First-principles data

GW (G0W0@PBE) run on anatase TiO2 in I41/amd, #141, at a pressure of 4 GPa finished: computed minimum vertical band gap = 3.987 eV; vs experiment: TiO2 (anatase, I41/amd) at ambient pressure: smallest direct gap 3.5 eV
SCAN run on cotunnite-type CaF2 finished: computed minimum vertical band gap = 8.576 eV; vs experiment: CaF2 (Fm-3m): smallest direct gap 12.1 eV (far-UV reflectance)
RPBE+D3 run on GaAl2Sb3 in P3m1, +1.2% uniaxial strain along [0001] finished: computed minimum vertical band gap = 0.453 eV
HSE06@PBE run on Mg5ZnO6 in C2/m, -3.6% uniaxial strain along [100] finished: computed minimum vertical band gap = 5.884 eV